Calculated properties

PBEsol run on LuNi2B2C (space group I4/mmm), +1.5% (001) biaxial strain finished: lattice parameter a = 3.483 Å, c = 10.32 Å, crystal density = 8.653 g cm⁻³, mean distance to the closest neighbouring atom = 1.840 Å, shortest Ni nearest-neighbour distance = 2.053 Å, longest center-to-vertex distance in the Ni coordination polyhedron = 2.053 Å; vs experimental value: unstrained LuNi2B2C (I4/mmm): a = 3.464, c = 10.631 Å (diffraction)
PBE run on quartz (SiO2) (space group P3221) finished: elastic tensor component C33 = 88.38 GPa, elastic tensor component C44 = 53.43 GPa, VRH Poisson's ratio = 0.035, aggregate compressional wave velocity V_P = 5.948 km s⁻¹, polycrystalline shear wave velocity = 4.128 km s⁻¹, Θ_D (elastic) = 562.2 K; vs experimental value: C33 = 107 GPa (quartz, single crystal), C44 = 58.65 GPa (α-quartz, single crystal, 298 K), Poisson's ratio = 0.079 (295 K, Voigt-Reuss-Hill average of measured elastic constants), longitudinal speed of sound = 6.05 km/s (quartz, isotropic average), transverse speed of sound = 3850 m/s (quartz, single crystal, 0° Y-cut thickness shear, constant field), Debye temperature = 572 K (alpha-quartz, single crystal, 298 K, from elastic constants)
r2SCAN run on Ba2TiSnO6 (space group P4/mmm), uniaxial [001] strain of -1.2% finished: cell volume per atom = 13 A^3/atom
MACE-MPA-0 (machine-learned potential) run on ordered Pd2Ge0.5Si0.5 (space group Pmmn), pressure: 2 GPa finished: cell volume per atom = 15 A^3/atom
MACE-MPA-0 (machine-learned potential) run on RbLi4La (space group P6/mmm) (remark: doubtful: it relaxed to a cell whose proportions differ from the given one's by over 8%; without LO-TO splitting) finished: top zone-centre optical mode = 263 cm^-1
PET-OMAD-S (machine-learned potential) run on GeBi2Se2Te2 (space group Imm2) finished: ΔE_f = -0.1 eV/atom
PET-OMat-S (machine-learned potential) run on LiCr3O8 (space group Pnnm) (remark: not the ground state) finished: bulk modulus K = 43 GPa
r2SCAN run on Mg2CdIn2SiO8 (space group Cm), +1.6% (001) biaxial strain finished: cell volume per atom = 12 A^3/atom
PBE+D3(BJ) run on SiC (space group P63/mmc) finished: calculated E_gap = 1.0 eV; vs experimental value: SiC (hexagonal, P63mc): band gap = 2.86 eV (single crystal)
PBEsol run on MnFe2 (space group Cmme) finished: magnetic moment = 1.7 μB per atom
PBEsol run on cubic perovskite CsCdF3 (space group Pm-3m), (001)-plane biaxial strain: +2%, cell clamped out of plane (remark: doubtful) finished: energy relative to the unstrained structure = 5.218 meV atom⁻¹
LDA run on K2CdSiSe4 (space group I-4) finished: conduction-band effective mass = 0.25 m_e
SevenNet-0 (machine-learned potential) run on MgZn2Te3 (space group Pmm2) finished: ΔE_f = -0.6 eV/atom
HSE06@PBE run on Sn3GeSi2N8 (space group Pm), -2% uniaxial strain along [001] finished: calculated direct band gap = 2.375 eV
PBEsol run on ordered Hf0.25Zr0.75O2 (space group Amm2), +5.4% [001]/[010] shear strain finished: conduction-band effective mass = 0.80 m_e
r2SCAN run on Sn2CO2 (space group I-4m2) finished: calculated direct band gap = 0.548 eV
LDA run on h-BN, uniaxial [1-100] strain of -1.5% finished: conduction-band effective mass = 0.53 m_e
r2SCAN run on ordered Sr0.5Ca0.5TiO3 (space group Cmmm), +2% (001) biaxial strain finished: lattice parameter a = 7.813 Å, length of lattice vector b = 7.902 Å, c = 3.859 Å, crystal density = 4.453 g cm⁻³, mean distance to the closest neighbouring atom = 2.080 Å, shortest O nearest-neighbour distance = 1.929 Å
PET-OMAD-S (machine-learned potential) run on ordered Si0.5Ge0.5 (space group Pm), -1% (001) biaxial strain finished: energy relative to the unstrained structure = 2.339 meV atom⁻¹, average in-plane normal stress (+ tensile, − compressive) = -1.793 GPa
rSCAN run on Co (space group Fm-3m) finished: magnetic moment = 1.8 μB per atom; vs experimental value: saturation moment per atom = 1.7 μB (fcc, approximate value)
SevenNet-l3i5 (machine-learned potential) run on Ru3Co4Ni (space group Amm2) finished: bulk modulus K = 224 GPa
rev-vdW-DF2 run on BaGa2H2 (space group P-3m1) finished: density of states within about 0.2 eV of the Fermi energy = 0.053 states/eV per atom
MACE-MPA-0 (machine-learned potential) run on Fe2CoNi9 (space group Cmmm) finished: ΔE_f = -0.1 eV/atom
r2SCAN+D4 run on Al3Te4 (space group Fd-3m), lattice fixed to that of Ga3Te4 finished: density of states within about 0.4 eV of the Fermi energy = 0.270 states/eV per atom